When unstrained SnO2 (P42/mnm) is measured, the volume is 11.92 Å³/atom (diffraction).
Q: What does rigid-ion Morse (force field) give for cassiterite (tin dioxide) (+1.5% (001) biaxial strain)?
A: The volume is 12.2 Å³ per atom.

Task: estimate the HSE06@PBE result for GeO$_7$SiY$_2$ (space group C2/m, #12).
Answer: calculated smallest direct gap 6.319 eV

Task: estimate the GFN1-xTB (tight binding) result for MoNbS$_2$Se$_2$ (space group P3m1, #156) (-1.5% [1$\bar{1}$00] uniaxial strain, lateral dimensions fixed).
Answer: density of states within about 0.2 eV of the Fermi level 0.766 states/eV per atom, energy relative to the unstrained cell 1.380 meV/atom and uniaxial stress, positive in tension -1.827 GPa

Task: estimate the PET-OMat-S (machine-learned potential) result for Cu$_3$GaNi$_3$Ta (space group Pmmm, #47) (ε_[100] = -0.8%, uniaxial).
Answer: volume 12.5 Å³ per atom

Task: estimate the r²SCAN result for GeIn$_2$O$_7$Si (space group Cm, #8).
Answer: shortest distance from O to its first shell of neighbours 1.607 Å and longest distance from O to its first shell of neighbours 1.752 Å

Q: What does r2SCAN+D3(BJ) give for monoclinic Mo3ReS6Se2 (space group No. 8) (sheared by +4.5% between the [100] and [010] axes)?
A: The density of states within about 0.4 eV of the Fermi level is 0.261 states/eV per atom, the energy relative to the unstrained cell is 2.289 meV/atom and the shear stress is 0.833 GPa.

Task: estimate the PBE result for CoFe$_2$Pt (space group Pmmm, #47).
Answer: calculated band gap 0.00 eV

Task: estimate the r²SCAN result for KInP2O7 (space group C2).
Answer: electron effective mass 0.59 electron masses